Computed values

formula	space group	case	method	remark	result	experimental value
Mg6STeSe4	C2/m	-	HSE12s	-	calculated band gap 2.22 eV	-
carbon dioxide-I	-	external pressure of 4 GPa	DFT (LDA)	doubtful	hole mass (harmonic mean over directions) 2.875 m_e	-
tetragonal As₂CuU	No. 129	(001) plane strained biaxially by +0.5%	DFT-PBEsol	doubtful: differences from other cells or methods may come from unequal k-meshes, smearings or other settings	largest spin moment on one atom 1.831 μB	-
tetragonal AgBa₂F₂LiTe₂	No. 115	-	GLLB-SC	-	calculated smallest direct gap 3.505 eV	-
monoclinic ordered W₀.₂₅Mo₀.₇₅S₀.₂₅Se₁.₇₅	No. 6	-	r2SCAN+D3(BJ)	-	lattice constant a 5.688 Å; lattice constant b 3.285 Å; lattice constant c 12.96 Å; density 7.247 g/cm³; mean distance to the nearest neighbour 2.494 Å; β of the conventional cell 90.02 °	-
cubic magnesium chloride	No. 225	-	DFT-HSE06	-	calculated band gap 4.60 eV	MgCl2 (R-3m): band gap = 7.5 eV (estimated from Cl K X-ray emission and absorption spectra)
hexagonal mercury telluride	No. 194	external pressure of 2 GPa	optPBE-vdW	-	density of states within about 0.2 eV of the Fermi level 0.575 states/eV per atom; mean Fermi velocity 3.152 10⁵ m/s	-
tetragonal Ge₂Hf₂Zr	No. 127	-	DFT-r2SCAN	-	density 10.38 g/cm³; mean distance to the nearest neighbour 2.709 Å; lattice constant a 7.165 Å; lattice constant c 3.700 Å; mean distance from the Zr site to its 4 nearest neighbours 2.812 Å	-
tetragonal As₄W₃	No. 139	in the W₃Si₄ lattice	HISS+SOC	-	calculated band gap 0.00 eV	-
Ti3Te2Se	R32	-	DFT-PBEsol	-	volume 19.2 Å³ per atom	-
tetragonal Al₂NiPt₂Ru₃	No. 123	-	PET-OMat-S (machine-learned potential)	without LO-TO splitting	highest zone-center phonon frequency 338 cm⁻¹	-
tetragonal FePd₄	No. 87	collinear up-up-down state	DFT-PBEsol	-	mean distance to the nearest neighbour 2.694 Å	-
cubic Al₄CoMgO₈	No. 216	-	MACE-MPA-0 (machine-learned potential)	-	lowest optical phonon at the zone centre (negative if imaginary) 195.0 cm⁻¹	-
Ir2RhCo4Ni	P4/mmm	-	rVV10	doubtful	volume 12.5 Å³ per atom	-
orthorhombic HgLi₂Se₄Si	No. 39	-	PBEsol+D3(BJ)	doubtful: it includes the strain energy of another functional's geometry	formation energy -0.71 eV per atom	-
rhombohedral CuInO₆Si₂	No. 146	(0001) plane strained biaxially by +1%	GW (G0W0 from r2SCAN)	-	calculated smallest direct gap 2.298 eV	-